{"compound": "orthorhombic GeNi", "space_group": "#62", "method": "GGA-PBE", "longest Ge bond length in the first coordination shell [Å]": 2.524}
{"compound": "MoO₆Te", "space_group": "#25", "system": "at 12 GPa", "method": "GGA-PBE", "mean atomic volume [Å3/atom]": 13}
{"compound": "SeTi", "space_group": "#194", "method": "GGA-PBEsol", "mean atomic volume [Å3/atom]": 17, "experiment": "volume = 17.06 Å³/atom (diffraction)"}
{"compound": "HfN₃Zr₂", "space_group": "#12", "system": "+4.5% shear strain between [100] and [010]", "method": "GGA-PBEsol", "mean distance to the closest neighbouring atom [Å]": 2.229, "minimum first-shell distance around Hf [Å]": 2.211, "longest Hf bond length in the first coordination shell [Å]": 2.271}
{"compound": "wurtzite AlSb", "system": "+2.4% biaxial strain in the (11-20) plane", "method": "GGA-PBEsol", "mean atomic volume [Å3/atom]": 30, "experiment": "unstrained AlSb (F-43m): volume = 28.86 Å³/atom (diffraction)"}
{"compound": "CNTaW", "space_group": "#156", "method": "GGA-PBEsol", "mean density of states in a window of roughly ±0.2 eV centred on EF [states/eV per atom]": 0.224, "mean carrier speed at the Fermi energy [10⁵ m/s]": 4.406}
{"compound": "1T-TaSe2", "space_group": "P-3m1", "system": "-2.25% biaxial strain in the (0001) plane", "method": "rev-vdW-DF2", "remark": "without LO-TO splitting", "highest Γ-point phonon frequency [cm-1]": 268}
{"compound": "CGeSi₂", "space_group": "#156", "system": "+3% biaxial strain in the (0001) plane", "method": "PET-OMAD-S (machine-learned potential)", "strain energy [meV/atom]": 11.92, "average of the two in-plane principal stresses (tension taken as positive) [GPa]": 4.469}